{"formula": "Cu6AlSn", "sg": "#25", "xc": "SevenNet-l3i5 (machine-learned potential)", "remark": "without LO-TO splitting", "highest zone-center phonon frequency [cm-1]": 279}
{"formula": "L10 CoNi", "sg": "P4/mmm", "case": "at 10 GPa", "xc": "DFT-PBEsol", "remark": "without LO-TO splitting", "highest zone-center phonon frequency [cm-1]": 309}
{"formula": "ZrPtS4", "sg": "#10", "xc": "PBE+D3(BJ)", "remark": "without LO-TO splitting", "highest zone-center phonon frequency [cm-1]": 342}
{"formula": "In2Al5N7", "sg": "#119", "xc": "PET-OMat-S (machine-learned potential)", "remark": "without LO-TO splitting", "highest zone-center phonon frequency [cm-1]": 766}
{"formula": "CsCl-type ruthenium monosilicide", "case": "uniaxially strained by -4.5% along [001]", "xc": "RPBE", "remark": "without LO-TO splitting", "highest zone-center phonon frequency [cm-1]": 242}
{"formula": "KSbV2O8", "sg": "R-3", "xc": "PET-OMat-S (machine-learned potential)", "remark": "without LO-TO splitting", "highest zone-center phonon frequency [cm-1]": 995}
{"formula": "V2Zr2C3N", "sg": "#166", "xc": "PET-MAD-S 1.6 (machine-learned potential)", "remark": "without LO-TO splitting", "highest zone-center phonon frequency [cm-1]": 707}
{"formula": "SrCaZr2O6", "sg": "#25", "xc": "SevenNet-l3i5 (machine-learned potential)", "remark": "without LO-TO splitting", "highest zone-center phonon frequency [cm-1]": 728}
{"formula": "zinc-blende cadmium telluride", "case": "uniaxially strained by +0.8% along [001]", "xc": "DFT-PBE", "remark": "without LO-TO splitting", "highest zone-center phonon frequency [cm-1]": 131, "expt.": "unstrained CdTe (F-43m): highest zone-centre phonon 141 cm⁻¹ (Raman scattering)"}
{"formula": "Sr2ScTaO6", "sg": "#38", "xc": "MACE-MPA-0 (machine-learned potential)", "remark": "without LO-TO splitting", "highest zone-center phonon frequency [cm-1]": 786}
{"formula": "MgAl2SnO6", "sg": "#155", "xc": "MACE-MPA-0 (machine-learned potential)", "remark": "without LO-TO splitting", "highest zone-center phonon frequency [cm-1]": 705}
{"formula": "MnFe7", "sg": "#10", "xc": "MEAM (force field)", "remark": "without LO-TO splitting", "highest zone-center phonon frequency [cm-1]": 273}